Computed values

Formula & Symmetry & Case & Theory & Result & experimental value \\
\hline
Ta$_3$Nb$_2$C$_5$ & C2/m, No. 12 & Hf on the Ta site (site 2 of 2), 11.1% Hf-doped & DFT (r2SCAN) & lattice constant a 10.03 Å; lattice constant b 4.480 Å; lattice constant c 7.089 Å; mean distance from the doped site to its 6 nearest neighbours 2.263 Å; change in volume per atom 0.630 % & - \\
HfSTe & P$\bar{6}$m2, No. 187 & Cl on the S site, 1 out of 8 & PBE+D3(BJ) & lattice constant a 3.616 Å; lattice constant c 13.08 Å; mean distance from the doped site to its 3 nearest neighbours 2.752 Å; change in volume per atom 0.884 % & - \\
TiNbO$_4$ & Imm2, No. 44 & N on the O site (next to 2 Nb and 1 Ti), 25% N-doped & DFT (r2SCAN) & lattice constant a 3.884 Å; lattice constant b 6.269 Å; lattice constant c 8.813 Å; mean distance from the doped site to its 3 nearest neighbours 1.970 Å; change in volume per atom -1.491 % & - \\
Ge$_2$STe & Cm, No. 8 & - & DFT-PBEsol & lattice constant a 7.090 Å; lattice constant b 3.975 Å; lattice constant c 6.800 Å & - \\
Ta2O5 & Pmmn & F substituting for O (site 3 of 3), 10% F & DFT-PBE & lattice constant a 3.905 Å; lattice constant b 13.35 Å; lattice constant c 3.864 Å; mean distance from the doped site to its 2 nearest neighbours 2.096 Å; change in volume per atom 1.572 % & - \\
full-Heusler MnCo$_2$Ge & - & - & DFT-PBE & lattice constant a 5.731 Å & a = 5.743 Å (L2_1 full Heusler) \\
FeGa$_2$S$_4$ & - & free-standing 2D crystal & DFT-PBEsol & lattice constant a 3.602 Å; height between the outermost atoms 9.106 Å & - \\
Sr2SnS4 & Ama2 & Cl substituting for S (5-fold site), 6.25% Cl & DFT-PBEsol & lattice constant a 9.922 Å; lattice constant b 10.31 Å; lattice constant c 7.300 Å; mean distance from the doped site to its nearest neighbour 2.906 Å; change in volume per atom 1.576 % & - \\
Pb$_2$SeTe & R$\bar{3}$m, No. 166 & - & DFT-PBEsol & lattice constant a 4.434 Å; lattice constant c 21.71 Å & - \\
stannite Cu$_2$CdSnSe$_4$ & I$\bar{4}$2m, No. 121 & vanadium on the Sn site, 1 out of 4 & DFT-PBEsol & lattice constant a 5.781 Å; lattice constant c 11.29 Å; mean distance from the doped site to its 4 nearest neighbours 2.367 Å; change in volume per atom -1.970 % & - \\
In$_4$CN$_3$ & Pm$\bar{3}$m, No. 221 & - & DFT-PBEsol & lattice constant a 4.678 Å & - \\
MoWSe$_4$ & P$\bar{6}$m2, No. 187 & - & PBE+D3(BJ) & lattice constant a 3.279 Å; lattice constant c 12.76 Å & - \\
Ga4TeSeS2 & - & sheet & DFT (r2SCAN) & lattice constant a 3.768 Å; lattice constant b 6.504 Å; mean distance to the nearest neighbour 2.430 Å; height between the outermost atoms 4.850 Å; mean distance from Ga to its 4 nearest neighbours 2.451 Å & - \\
W$_2$SeTe$_3$ & P3m1, No. 156 & - & rev-vdW-DF2 & lattice constant a 3.476 Å; lattice constant c 13.85 Å & - \\
CaZrBi$_2$ & R$\bar{3}$m, No. 166 & - & DFT-PBE & lattice constant a 4.296 Å; lattice constant c 22.64 Å; density 7.560 g/cm³; mean distance to the nearest neighbour 3.072 Å; shortest distance between two atoms 3.025 Å & - \\
In$_4$Ga$_3$As$_7$ & Cm, No. 8 & - & DFT-PBEsol & lattice constant a 7.233 Å; lattice constant b 4.174 Å; lattice constant c 24.09 Å & - \\